| compound | symmetry | case | theory | remark | result | experiment |
|---|---|---|---|---|---|---|
| ordered InSe0.5S0.5 | No. 156 | - | PBE+D3(BJ) | - | volume 27.8 A^3/atom | - |
| ordered SnS1.5Se0.5 | No. 44 | uniaxial strain ε = +2.4% along [100] | DFT (LDA) | - | average electron effective mass 0.39 m₀ | - |
| Pt2PdCoSi4 | Pm | - | DFT-PBEsol | - | ρ 9.983 g cm⁻³; mean NN distance 2.351 Å; lattice parameter a 5.384 Å; lattice constant b 3.484 Å; lattice parameter c 5.922 Å; conventional-cell β 90.27 degrees | - |
| NbMoO4 | No. 119 | - | DFT-PBE | - | formation enthalpy -2.10 eV per atom | - |
| alpha-quartz SiO2 | No. 154 | - | DFT (LDA) | - | volume 11.8 A^3/atom | volume 12.56 Å³/atom (diffraction) |
| rocksalt ZnO | No. 225 | ε_biax = -0.5% in the (001) plane | DFT-PBEsol | without LO-TO splitting | highest phonon wavenumber at q = 0 (without LO–TO splitting) 253 cm⁻¹ | ZnO (P63mc): highest zone-centre phonon 552 cm⁻¹ (the silent B1 mode, at 10 K, by inelastic neutron scattering, on a single crystal) |
| Y2Sc2InN5 | No. 160 | uniaxial strain ε = -2.25% along [0001] | RPBE | - | direction-averaged hole mass mh (harmonic mean) 0.645 m₀ | - |
| ordered Sn0.3Ge0.4Si0.3 | No. 8 | ε_biax = -2% in the (001) plane | DFT-PBEsol | - | near-Fermi-level density of states (DOS, window half-width ≈ 0.2 eV) 0.121 states/eV per atom; energy difference ΔE with respect to the unstrained lattice 7.914 meV/atom; mean biaxial stress (tension positive) -2.387 GPa | - |
| AuI2Cl | No. 63 | pressurized to 1.5 GPa | PET-OMAD-S (machine-learned potential) | - | volume 28.4 A^3/atom | - |
| In4GaP3As2 | No. 160 | ε_biax = +1.2% in the (0001) plane | PBE+D3 | - | volume 26.9 A^3/atom | - |
| Au2CuInSn4 | P2/m | +1.5% uniaxial strain along [100] | DFT-r2SCAN | - | volume 23.7 A^3/atom | - |
| In2Ga3PAs4 | No. 160 | - | DFT-r2SCAN | - | lattice parameter a 4.104 Å; lattice parameter c 50.38 Å; ρ 5.216 g cm⁻³; mean NN distance 2.462 Å | - |
| InSb3Se2Te4 | No. 8 | - | PBE+D3(BJ) | - | volume 29.5 A^3/atom | - |
| In2AlP3 | No. 156 | - | r2SCAN+rVV10 | - | calculated VBM–CBM gap 1.70 eV | - |
| InBiS2 | No. 187 | pressurized to 3 GPa | AM05 | - | volume 25.9 A^3/atom | - |
| ordered Hf0.25Zr0.75Si | No. 6 | - | PET-OMat-S (machine-learned potential) | - | formation enthalpy -0.91 eV per atom | - |
| NaMnAs | No. 129 | - | r2SCANh | - | calculated smallest valence-to-conduction band gap at the same k-point 1.922 eV; highest spin magnetic moment among all atomic sites 4.120 μ_B | ordered moment 4.01 μB (powder, for Mn, 14 K, neutron diffraction) |
| beta-AgBiSe2 | - | uniaxial strain ε = -1.5% along [0001] | MACE-MPA-0 (machine-learned potential) | - | volume 25.2 A^3/atom | unstrained AgBiSe2 (R-3m): volume 24.77 Å³/atom (diffraction) |
| Tl2Ga2SSe3 | No. 156 | - | PBE+D3(BJ) | - | formation enthalpy -0.35 eV per atom | - |
| Eu6ZnIn | No. 187 | - | PET-OMat-S (machine-learned potential) | - | volume 33.7 A^3/atom | - |
| SnSi11 | C222 | at 3 GPa | DFT-r2SCAN | doubtful | lattice parameter c 20.84 Å; minimum distance from Sn to its nearest neighbors 2.677 Å | - |
| rutile-type CaBr2 | No. 136 | +2% axial strain along [110] at fixed cross-section | rSCAN | - | direction-averaged hole mass mh (harmonic mean) 1.650 m₀ | - |
| ordered Al0.5Ga0.5Sb | No. 115 | - | HSE06@PBE | - | calculated smallest valence-to-conduction band gap at the same k-point 0.924 eV | - |
| CsGeI3 | No. 127 | keeping the CsSnI3 lattice | DFT-PBE | - | average electron effective mass 0.17 m₀ | - |
| Be3Ti | No. 166 | uniaxial strain ε = +1.6% along [11-20] | DFT-r2SCAN | - | magnetic moment 0.23 μB/atom | - |
| Pb2SSeTe2 | C2/m | on the lattice of Sn2SSeTe2 | DFT-PBEsol | - | near-Fermi-level density of states (DOS, window half-width ≈ 0.4 eV) 0.667 states/eV per atom | - |
| Co3NiSi8 | No. 139 | ε_biax = -2% in the (001) plane | DFT-PBE | - | (001) out-of-plane strain 2.641 % | - |
| Ga2AlN3 | No. 156 | 33% unlike-species pairs, P3m1 ordering | HSE06@PBE | - | calculated smallest valence-to-conduction band gap at the same k-point 3.517 eV | Ga2AlN3 (alloy, P63mc): band gap 4.09 eV (film, photoluminescence peak) |
| TaNbO5 | No. 11 | - | DFT-PBE | - | calculated VBM–CBM gap 1.94 eV | - |
| BeHgZn2Te4 | No. 25 | 29% unlike-species pairs, Pmm2 ordering | DFT-PBEsol | - | lattice parameter a 4.263 Å; lattice constant b 4.267 Å; lattice parameter c 12.28 Å; ρ 6.326 g cm⁻³; mean NN distance 2.591 Å | - |
| Mn2CoNiAs2 | No. 160 | pressurized to 6 GPa | DFT-PBE | - | calculated VBM–CBM gap 0.00 eV | - |
| Mg3MnGe2O8 | P21/c | - | PBE+U | - | lattice parameter a 5.021 Å; lattice constant b 10.50 Å; lattice parameter c 7.930 Å; conventional-cell β 129.0 degrees | - |